Calculated properties

formula  symmetry  system  functional  atomic volume [A^3/atom]  experiment
Sc$_2$Te  I4/mmm, No. 139  -  optB86b-vdW  22.3  -
NaYSTe  Cmmm, No. 65  -  r2SCAN+D3(BJ)  26.0  -
CaAl2Si2-type Cd$_2$BaAs$_2$  -  P = 0.5 GPa  LAK  29.0  -
In$_2$Zn$_3$O$_6$  R3m, No. 160  biaxially strained by -1.5% in the (0001) plane  PET-OMAD-S (machine-learned potential)  12.5  -
ordered GaP$_{0.75}$As$_{0.25}$  Pmm2, No. 25  -  PET-OMat-S (machine-learned potential)  21.6  -
NbAu4  I4/m  -  HISS  17.2  -
SbN$_9$  R$\bar{3}$, No. 148  P = 6 GPa  PET-OMat-S+D3(BJ) (machine-learned potential)  12.1  -
ordered PbS$_{0.5}$Se$_{0.5}$  I4$_1$/amd, No. 141  P = 1 GPa  HSE06  27.5  -
rock salt ZnO  -  +0.5% uniaxial strain parallel to [001]  HSE06  9.8  unstrained ZnO (P63mc): volume = 11.90 Å³/atom (293 K, diffraction)
PbBaSe$_3$  C2/m, No. 12  -  AM05  33.5  -
rock-salt SrO  Fm-3m  -2.4% uniaxial strain along [111]  r²SCAN  17.0  unstrained SrO (Fm-3m): volume = 17.19 Å³/atom (298 K, diffraction)
GaZn$_2$Hf$_3$  P4/mmm, No. 123  -  PET-OMat-S (machine-learned potential)  18.2  -
ZnBeGeTe$_4$  I$\bar{4}$, No. 82  -  r²SCAN  28.7  -
ordered Hf$_{0.5}$Zr$_{0.5}$Cl$_2$  Pm, No. 6  -  rVV10  21.5  -
CsCl-type CsI  Pm-3m  -  LDA  42.5  volume = 47.62 Å³/atom (diffraction)
hcp K  P6$_3$/mmc, No. 194  -  PET-OMAD-S (machine-learned potential)  71.0  K (Im-3m): volume = 71.77 Å³/atom (66 K, diffraction)
chalcopyrite GaCuS$_2$  I$\bar{4}$2d, No. 122  -  HSE06  18.9  volume = 18.72 Å³/atom (diffraction)
Sr$_2$TeBr$_2$  R$\bar{3}$m, No. 166  +0.75% uniaxial strain parallel to [0001]  r2SCAN+D3(BJ)  37.1  -
chalcopyrite GaAgSe$_2$  -  -  LDA  23.6  volume = 24.42 Å³/atom (diffraction)
Al$_3$GaP$_3$Sb  Cm, No. 8  -3% uniaxial strain parallel to [010]  HISS  21.8  -
IrNb  P2/m, No. 10  -  HSE06  15.7  IrNb (P4/mmm): volume = 15.65 Å³/atom (diffraction)
ordered Ba$_{0.5}$Sr$_{0.5}$Ga$_2$  F$\bar{4}$3m, No. 216  -  HSE06  24.2  -
NbTi$_2$N$_3$  I4/mmm, No. 139  -  PBEsol  9.7  -
ordered Mg$_{0.75}$Zn$_{0.25}$O  Pmmm, No. 47  -  LDA  9.1  -